Calculated properties

BaMg6In4 (P-6m2) was studied in r²SCAN, where its width of hyperbolic range equals 0.00 eV and its mean interband ε2 from 800 to 2500 nm equals 46.
rhombohedral La2Zn12Al5 (R-3m) was studied in r²SCAN, where its width of hyperbolic range equals 0.00 eV and its mean interband ε2 from 800 to 2500 nm equals 61.
Within r²SCAN, La2Rh5GaB2 (P4/mbm) is found to have a formation energy of -0.69 eV per atom.
Within r²SCAN, trigonal SrPaNbO6 (P-31c) is found to have a mean Bader basin volume (Sr) of 18.1 Å³, a mean Bader basin volume (Pa) of 16.3 Å³, a mean Bader basin volume (Nb) of 9.1 Å³ and a mean Bader basin volume (O) of 16.3 Å³.
C16H12N4S2 (P-1) was studied in HSE, where its calculated least direct gap equals 2.70 eV and its calculated band gap with spin-orbit coupling equals 2.70 eV.
Within r²SCAN, orthorhombic Ti3Cu4Si4 (Immm) is found to have a mean Bader charge (Ti) of 1.38 e, a mean Bader charge (Cu) of -0.45 e and a mean Bader charge (Si) of -0.59 e.
In4CrBr7 (C2/m) was studied in r2SCAN+U+rVV10, where its calculated band gap equals 0.00 eV.
In experiments on TlHgCl3 (Pnma), the band gap is 2.74 eV (single crystal, 292 K, optical absorption edge). orthorhombic TlHgCl3 (Pnma) was studied in HSE, where its calculated band gap equals 3.45 eV.
Tl3U2PuTe6 (C2/m) was studied in r2SCAN+rVV10, where its volume equals 35.5 Å³ per atom.
TaO(PO4) (Cc) was studied in r²SCAN, where its mean Bader charge (Ta) equals 3.14 e, its mean Bader charge (P) equals 3.92 e and its mean Bader charge (O) equals -1.41 e.
Within r²SCAN, orthorhombic Y2CoNi (Amm2) is found to have a largest spin moment within a sphere of 1.52 μB.
Within r2SCAN+U shifted to the HSE06 gap, monoclinic LuVF6 (C2/m) is found to have an onset of direct absorption at 1 per μm of 3.77 eV, a calculated onset above band gap of 0.21 eV, an onset of direct absorption at 10 per μm of 7.66 eV, a direct absorption at 589 nm of 0.00 per μm and an efficiency of an ideal solar cell 0.5 μm thick by direct absorption of 0.3 %.